Calculated properties

| formula | space group | functional | remark | result | experimental value |
|---|---|---|---|---|---|
| Sr2NbO4 | Pbam | r2SCAN+rVV10 | the magnetic order is undecided | largest atomic moment 0.43 μB; magnetisation 0.11 T; lead of parallel spins over the best other order 0.0 meV per magnetic atom | - |
| orthorhombic Lu$_2$Y$_2$ThIn$_3$ | Cmcm | DFT (r2SCAN) | the magnetic order is undecided | largest atomic moment 0.06 μB; magnetisation 0.02 T; size of the spin polarisation at Fermi level 17 %; lead of parallel spins over the best other order 2 meV per magnetic atom | - |
| cubic Cu$_3$TiS$_4$ | P$\bar{4}$3m | r2SCAN+rVV10 | the magnetic order is undecided | largest atomic moment 0.15 μB; magnetisation 0.06 T; size of the spin polarisation at Fermi level 57 %; lead of parallel spins over the best other order 3.7 meV per magnetic atom | - |
| cubic Rb$_2$Li$_6$Pd | Fm$\bar{3}$m | DFT (r2SCAN) | - | largest atomic moment 0.03 μB; magnetisation 0.01 T; size of the spin polarisation at Fermi level 19 % | - |
| orthorhombic VIrGe | Pnma | DFT (r2SCAN) | - | largest atomic moment 1.92 μB; magnetisation 0.00 T; size of the spin polarisation at Fermi level 0.0 %; lead of parallel spins over the best other order -105 meV per magnetic atom | - |
| 1T-NbTe2 | P-3m1 | DFT (r2SCAN) | - | largest atomic moment 0.27 μB; magnetisation 0.00 T; size of the spin polarisation at Fermi level 0.0 %; lead of parallel spins over the best other order -4 meV per magnetic atom | - |
| L10 CoPd | - | DFT (r2SCAN) | - | largest atomic moment 2.17 μB; magnetisation 1.06 T; size of the spin polarisation at Fermi level 64 %; lead of parallel spins over the best other order 72 meV per magnetic atom | CoPd (alloy, Fm-3m): ordered moment = 2 μB (for Co, neutron diffuse scattering), saturation moment per atom = 1.165 μB (magnetic induction) |
| hexagonal Ti$_3$Mo$_2$Ga$_3$H | P6$_3$/mcm | DFT (r2SCAN) | the magnetic order is undecided | largest atomic moment 0.12 μB; magnetisation 0.05 T; size of the spin polarisation at Fermi level 14 %; lead of parallel spins over the best other order 2 meV per magnetic atom | - |
| tetragonal K$_2$TiNiH$_6$ | P4/mmm | r2SCAN+rVV10 | the magnetic order is undecided | largest atomic moment 0.50 μB; magnetisation 0.11 T; size of the spin polarisation at Fermi level 32 %; lead of parallel spins over the best other order 3 meV per magnetic atom | - |
| orthorhombic KNb$_2$S$_4$ | Pmm2 | DFT (r2SCAN) | the magnetic order is undecided | largest atomic moment 0.05 μB; magnetisation 0.01 T; size of the spin polarisation at Fermi level 3 %; lead of parallel spins over the best other order 0.1 meV per magnetic atom | - |
| tetragonal FeRhAl$_2$ | I4/mmm | DFT (r2SCAN) | - | largest atomic moment 2.16 μB; magnetisation 0.00 T; size of the spin polarisation at Fermi level 0.0 %; lead of parallel spins over the best other order -175.7 meV per magnetic atom | - |
| MgMn2Sb2 | P-3m1 | DFT (r2SCAN) | - | largest atomic moment 4.20 μB; magnetisation 0.00 T | - |
| cubic Rb$_2$BeF$_6$ | Fm$\bar{3}$m | DFT (r2SCAN) | - | largest atomic moment 0.31 μB; magnetisation 0.16 T; size of the spin polarisation at Fermi level 100 %; lead of parallel spins over the best other order 2 meV per magnetic atom | - |
| triclinic Li$_7$NiMo$_2$O$_{10}$ | P$\bar{1}$ | DFT (r2SCAN) | the magnetic order is undecided | largest atomic moment 1.58 μB; magnetisation 0.07 T; size of the spin polarisation at Fermi level 100 %; lead of parallel spins over the best other order 2 meV per magnetic atom | - |
| orthorhombic GdScIr$_2$H$_4$ | Amm2 | DFT (r2SCAN) | the magnetic order is undecided | largest atomic moment 6.87 μB; magnetisation 0.00 T; size of the spin polarisation at Fermi level 0.0 %; lead of parallel spins over the best other order -3.2 meV per magnetic atom | - |
| orthorhombic Ba$_3$PtN | Cmcm | DFT (PBEsol) | - | largest atomic moment 0.02 μB; magnetisation 0.03 T; size of the spin polarisation at Fermi level 12 % | - |